- La2Pt4AuSn3 [P-4m2, No. 115]: PBEsol mean density of states in a window of roughly ±0.4 eV centred on EF 0.600 states/eV per atom
- CoAgAl2 [Cmme, No. 67]: WC calculated band gap 0.0 eV
- Pd4AuZn5 [P4/mmm]: r2SCAN mean density of states in a window of roughly ±0.2 eV centred on EF 0.255 states/eV per atom
- wurtzite InAs, Cr substituting for In (CrIn), 1 in every 18 substituted: HISS (remark: doubtful) calculated largest gap near EF 0.595 eV, calculated ε(lowest unoccupied) − ε(highest occupied) 0.595 eV; vs experiment: InAs (wurtzite, P63mc): band gap = 0.48 eV (nanostructure, 10 K, polarized photocurrent spectroscopy)
- InGa3Al2As6 [P1], neutral Li interstitial, 36-atom cell, from the pure elements: LDA (remark: doubtful: it includes the strain energy of another functional's geometry) ΔEf 0.0 eV
- 6H-Ba4Ta2O9 [P6_3/m, No. 176], Bi substituting for Ba (BiBa) (site 3 of 3), 1 in every 8 substituted: HSE06 calculated largest gap near EF 1.931 eV, calculated ε(lowest unoccupied) − ε(highest occupied) 1.574 eV, net spin magnetisation per cell 1 μB, largest single-site spin moment (m_max) 0.435 μB
- HfZr4TiN6 [P3m1, No. 156], Sn substituting for Zr (SnZr) (site 1 of 4), 1 in every 16 substituted: HSE06 energy of substitution 6.9 eV
- (001)-oriented alpha-YC2 surface, 9.2 Å thick: r2SCAN average nearest-neighbor distance ⟨dNN⟩ 1.654 angstrom, vertical distance between the film's topmost and bottommost nuclei 7.456 angstrom, closest atom–atom distance 1.287 angstrom
- NbSe2 [P63/mmc], Pt substituting for Nb (site 2 of 2), 1 in 16: rev-vdW-DF2 (remark: doubtful: it includes the strain energy of another functional's geometry) energy of substitution 2.2 eV
- C15 TiCr2, Na substituting for Cr (NaCr), 1 in every 16 substituted: r²SCAN+rVV10 energy of substitution 5.4 eV
- (110)-oriented AmP surface [Fm-3m, No. 225], 11.9 Å thick: PBEsol+SOC specific surface energy 1.5 J m-2
- Fe6AlIn3Si6 [P1, No. 1]: HSE06 E_form 0.3 eV atom⁻¹
- CuGaSeTe [I2_12_12_1, No. 24]: r2SCAN Hill shear modulus 29.71 GPa, polycrystalline Young's modulus (Hill) 76.61 GPa, νH 0.289, longitudinal sound velocity vl (polycrystalline) 4.175 km s⁻¹, shear sound speed (polycrystalline) 2.274 km s⁻¹, Debye temperature (elastic) 259.8 K
- Fe4As4Te3Se [P1, No. 1]: PET-OMat-S (machine-learned potential) E_form -0.3 eV atom⁻¹
- (010)-oriented Ir2S3 surface [Pbcn, No. 60], 6.0 Å thick: mBEEF (remark: doubtful) workfunction 5.6 eV
- CsRbNbVN4 [F-43m, No. 216]: HSEsol (remark: doubtful: the cell and its end members may not have kept one structure) energy of mixing ΔE_mix (reference states: CsRbV2N4 and CsRbNb2N4, both in space group F-43m) 4.990 meV atom⁻¹
- Mg2Ag3In [P-3m1], (11-20) surface, 7.0 Å film: PBEsol workfunction 4.2 eV
- LuTaN2O [Fmmm, No. 69]: HSE06 directional harmonic mean hole mass ⟨1/mh*⟩⁻¹ 0.345 mₑ, 50th-percentile optical transition energy 6.226 eV
- (100)-oriented Ti2CuH2 surface [I4/mmm, No. 139], 6.2 Å thick: optB88-vdW mean density of states in a window of roughly ±0.2 eV centred on EF 0.648 states/eV per atom
- Cd2TeSe [P-4m2, No. 115]: BLYP cell volume per atom 34 A^3/atom
- Na2LaTlI6 [R3, No. 146], neutral Na vacancy (VNa) (site 2 of 2), simulation box of 30 atoms: HSE06 calculated largest gap near EF 3.147 eV, calculated ε(lowest unoccupied) − ε(highest occupied) 0.391 eV, net spin magnetisation per cell 1 μB, largest single-site spin moment (m_max) 0.224 μB
- (100)-oriented TaFeSi surface [Pnma, No. 62], 6.1 Å thick: PBEsol+SOC (remark: doubtful: it includes the strain energy of another functional's geometry) specific surface energy 3.6 J m-2
- (100)-oriented Mg4PtCu surface [I422, No. 97], 9.6 Å thick: r²SCAN+D3(BJ)-ATM workfunction 3.4 eV
- (11-20)-oriented CaYCu2Ge2 surface [P-3m1, No. 164], 4.2 Å thick: HSE06 calculated band gap 0.0 eV
- (010)-oriented ScO2 surface [C2/m, No. 12], 10.1 Å thick: LDA ionization potential 4.9 eV
- H2Ti6O13 [C2/m, No. 12], neutral Ti vacancy (VTi) (site 3 of 3), simulation box of 42 atoms: PBEsol (remark: doubtful: two programs disagree under PBEsol) net spin magnetisation per cell 2 μB, largest single-site spin moment (m_max) 0.445 μB
- La2RuPd [Fm-3m], neutral Ru vacancy, 32-atom cell, from the pure elements: PBEsol ΔEf -0.2 eV
- ZnCdSn2O6 [R32, No. 155]: PBEsol+U calculated band gap 1.0 eV
- stannite Cu2CoGeS4, Ag substituting for Cu (AgCu), 1 in every 8 substituted: r2SCAN (remark: not the ground state) net spin magnetisation per cell 12 μB, largest single-site spin moment (m_max) 2.332 μB
- triclinic CuWO4, Ir substituting for W (IrW), 1 in every 4 substituted: PBEsol (remark: not the ground state; doubtful) energy of substitution 6.1 eV
- Pb4CdS3Se2 [R3m, No. 160]: HISS calculated band gap 1.1 eV
- Hf3Se [I-4], (100) surface, 10.8 Å film: PBEsol workfunction 3.5 eV